Simulation summary

Tc2CoNiO6 (R-3, No. 148) was studied in r²SCAN+rVV10, where its volume per atom equals 10 Å^3/atom.

As measured, La2MoO6 (I-42m) has a volume of 14.85 Å³/atom (diffraction). La2MoO6 (C2/m) was studied in r2SCAN, where its volume per atom equals 14 Å^3/atom.

Zn2Ca2P2Te (R3m, No. 160) was studied in r²SCAN+rVV10, where its volume per atom equals 23 Å^3/atom.

Within r2SCAN, ReMgRa2O6 (Fm-3m, No. 225) is found to have a volume per atom of 14 Å^3/atom.

TiCr2ZnO6 (R3, No. 146) was studied in r²SCAN+U, where its volume per atom equals 10 Å^3/atom.

Within r2SCAN, MnScSb (P-62m, No. 189) is found to have a volume per atom of 20 Å^3/atom.

Within r2SCAN, Ti2GeO6 (P4_2/mnm, No. 136) is found to have a volume per atom of 10 Å^3/atom.

NaFe2F6 (P2) was studied in r²SCAN+U, where its volume per atom equals 12 Å^3/atom.

Within PBE, Mg2Hf5O12 (P-1) is found to have a volume per atom of 12 Å^3/atom.

Within r2SCAN, RuB3 (P-6m2, No. 187) is found to have a volume per atom of 8 Å^3/atom.

Rb2HgI4 (P21) was studied in r²SCAN+rVV10, where its volume per atom equals 45 Å^3/atom.

In the lab, LiOH·H2O (C2/m) shows a volume of 7.59 Å³/atom (diffraction). LiOH·H2O (C2/m, No. 12) was studied in r2SCAN, where its volume per atom equals 8 Å^3/atom.